First-principles data

| formula | space group | system | measured | functional | remark | result |
|---|---|---|---|---|---|---|
| ordered Mg$_{0.5}$Zn$_{0.5}$O | R3m, #160 | +0.75% equibiaxial strain in (0001) | - | PBEsol | - | elastic constant C33 211.2 GPa; elastic constant C44 37.57 GPa; energy relative to the unstrained cell 0.693 meV/atom; mean in-plane stress, positive in tension 1.870 GPa; Poisson's ratio (Hill average) 0.349; longitudinal speed of sound in a polycrystal 6.603 km/s |
| Cs$_2$PbCl$_6$ | Fm$\bar{3}$m, #225 | +1.2% equibiaxial strain in (001) | - | PBEsol | - | density 3.978 g/cm³; mean distance to the nearest neighbour 2.794 Å; shortest distance from Cs to its first shell of neighbours 3.686 Å; longest distance from Cs to its first shell of neighbours 3.728 Å; strain normal to the (001) plane -1.161 % |
| fluorite-type PtGa$_2$ | - | - | band gap 0 eV (CaF2 type, a metal, no gap) | rSCAN | - | computed band gap 0.00 eV |
| BN | F$\bar{4}$3m, #216 | - | - | GFN1-xTB (tight binding) | - | hole mass (harmonic mean over directions) 0.743 m_e |
| chalcopyrite MgGeAs$_2$ | - | - | - | r2SCANh | - | computed smallest direct gap 1.635 eV |
| rhombohedral Sb | R-3m | +2% biaxial strain in the (0001) plane | - | PBE | - | lowest optical phonon at the zone centre (negative if imaginary) 87.54 cm⁻¹ |
| Ir | - | at 2.5 GPa | Ir (Fm-3m) at ambient pressure: electron–phonon coupling constant 0.34 (by McMillan's formula, inverted McMillan formula from Tc and the Debye temperature) | PBEsol | - | electron-phonon coupling constant λ 0.389; electrons' mean free path at 300 K 9.397 nm |
| AlN | - | at 4 GPa | - | PBEsol | - | change in volume -1.896 % |
| Ga$_2$InAs$_2$Sb | I$\bar{4}$m2, #119 | - | - | MACE-MPA-0 (machine-learned potential) | without LO-TO splitting | top optical phonon 224 cm-1 |
| Ga$_2$ScN$_3$ | I$\bar{4}$m2, #119 | - | - | PET-OMAD-S (machine-learned potential) | - | volume 12.3 Å³/atom |
| zinc-blende CdSe | F$\bar{4}$3m, #216 | - | CdSe (F-43m): Young's modulus 53 GPa (film, on GaSb (211)B substrate, nanoindentation); CdSe (P63mc): shear modulus 15.3 GPa | PBEsol | - | shear modulus (Hill average) 15.29 GPa; Young's modulus (Hill average) 41.82 GPa; elastic constant C11 63.92 GPa; elastic constant C12 46.70 GPa; elastic constant C44 22.46 GPa |
| InBPSb | R3m, #160 | +3% biaxial strain in (0001), no Poisson relaxation | - | r2SCAN+rVV10 | - | hole mass (harmonic mean over directions) 0.126 m_e; energy relative to the unstrained cell 21.01 meV/atom; mean in-plane stress, positive in tension 4.896 GPa |